## CuMg2AlSe4 (I-42m)
full matrix elements in PBEsol, on HSE06's bands results
electron mobility calculated with full electron–phonon matrix elements: 530 cm2/V·s

## Sc3S4 (I-43d)
r2SCAN results
net magnetic moment μ: 0.00 μB/atom

## Tl2Ta3NbO11 (C2221)
r2SCAN results
net magnetic moment μ: 0.00 μB/atom

## γ-Cu2V2O7
derived from Berry phases for the Born charges (r2SCAN+U) results
largest principal value of Z*(V): 5.02 e

## Fe2Co2AlB4 (Immm)
r2SCAN results
D_calc: 6.52 g/cm³
crystal binding energy relative to isolated atoms: 5.52 eV atom⁻¹
electronic density of states at the Fermi level N(EF): 0.25 per eV per atom

## Pt13As2S24 (C2/m), temperature: 300
Boltzmann equation in r2SCAN results
lattice thermal conductivity (κxx + κyy + κzz)/3 at 300 K (r2SCAN, BTE): 42.51 W/(m K)
r2SCAN average phonon linewidth-to-frequency ratio at 300 K: 0.3 %
off-diagonal fraction κOD/κL at 300 K (BTE, r2SCAN): 0.45 %

## CdI2-type TiTe2
r2SCAN+rVV10 results
volume: 27.3 Å³ per atom
observed: volume 26.76 Å³/atom (diffraction)

## TlPbTa2O5F3 (P21/c), temperature: 300
r2SCAN results
κL along the highest-κ direction at 300 K (r2SCAN, BTE): 0.82 W/(m K)
isotopically pure average lattice thermal conductivity at 300 K (r2SCAN, BTE): 0.70 W/(m K)
τ_4ph⁻¹/τ_tot⁻¹ for heat-carrying modes (r2SCAN-BTE, T = 300 K): 20.7 %
phonon mean-free-path at a normalised accumulated thermal conductivity of 0.5 at 300 K (Peierls–Boltzmann equation, r²SCAN): 1.1 nm
κL along a at 300 K (BTE, r2SCAN): 0.54 W/(m K)
lattice thermal cond. κ_latt ∥ b (T = 300 K, r2SCAN, Boltzmann eq.): 0.75 W/(m K)

## MgNiO2 (R-3m), temperature: 300
r2SCAN+U results
remark: without scattering by spins
lattice thermal conductivity along the most conductive direction at 300 K (BTE, r2SCAN+U): 26.84 W/(m K)
directionally averaged isotopically pure lattice thermal conductivity κ_lat at 300 K from the Boltzmann transport equation with r²SCAN+U: 26.69 W/(m K)
a-axis lattice thermal conductivity κ_lat at 300 K (r2SCAN+U, phonon BTE): 26.84 W/(m K)
b-axis κL at 300 K from the phonon BTE with r2SCAN+U: 26.84 W/(m K)
c-axis lattice thermal conductivity at 300 K from the Boltzmann transport equation with r2SCAN+U: 21.80 W/(m K)

## TlY2Cu3O6 (C2/m), temperature: 300, grain: 50
HSE06 results
lattice thermal cond. κ_latt ∥ c (T = 300 K, HSE06, Boltzmann eq.): 15.36 W/(m K)
fraction of bulk lattice thermal conductivity retained at a grain size of 50 nm at 300 K (HSE06): 38 %

## SnWO4 (Pnna)
r2SCAN+U with the gap of HSE06, with independent particles results
k_film(365 nm): 0.69
365 nm refractive index (RI) of the film: 3.07

## TiNb2SbTe6 (Fmm2)
r2SCAN+rVV10 results
incompressibility: 94 GPa

## Dy3YO6 (Ia-3)
HSE06 results
remark: 4f levels left out
calculated band gap: 5.56 eV

## V3CrCoB4 (Cm)
r2SCAN results
remark: the magnetic order is undecided
highest magnetic moment on any atom: 0.40 μ_B
saturation magnetisation μ_0M_s: 0.00 T
magnitude of the spin polarisation P at the Fermi energy: 0.00 %
energy gain of the FM state over the most stable alternative spin configuration: -0.5 meV per magnetic atom

## HfH3 (P63/mmc)
r2SCAN results
net magnetic moment μ: 0.00 μB/atom

## Na2CS3 (C2/c)
HSE06 results
calculated Eg^dir: 2.67 eV

## Na2AlNbO5 (Cc), (011) surface
r2SCAN results
specific surface energy: 1.03 J m⁻²

## Al2WCl2 (I4/mmm)
r2SCAN, for the best-conducting or the mean polarisation results
remark: above a zero of ε1 at 1.28 eV that is too damped to count
lowest plasmon energy for the electric field along the most conductive direction or averaged over directions: 21.02 eV

## CsBaAsSe4 (Pnma), (100) surface plane
r2SCAN+rVV10 results
IP: 4.31 eV

## MnFeNi6 (Fm-3m)
r2SCAN results
D_calc: 8.75 g/cm³
E_hull (compound itself excluded from the hull): -1 meV atom⁻¹
crystal binding energy relative to isolated atoms: 4.65 eV atom⁻¹
electronic density of states at the Fermi level N(EF): 0.44 per eV per atom

## Hf3ZrO (Cm)
r2SCAN results
incompressibility: 139 GPa

## Li2MgSc4Ge2Si6O24 (P-1)
HSE06 results
calculated Eg^dir: 6.33 eV

## CaCrP2O7 (P-1)
PBEsol+U results
electronic part of the relative permittivity (εel): 3.15
lowest optical phonon frequency: 67 cm^-1
highest Γ-point phonon frequency including LO–TO splitting: 1209 cm^-1
Pekar factor 1/ε∞ − 1/ε_0: 0.197

## SrCu2Ga (R-3m)
PBEsol results
D_calc: 5.83 g/cm³
E_hull (compound itself excluded from the hull): -23 meV atom⁻¹
electronic density of states at the Fermi level N(EF): 0.47 per eV per atom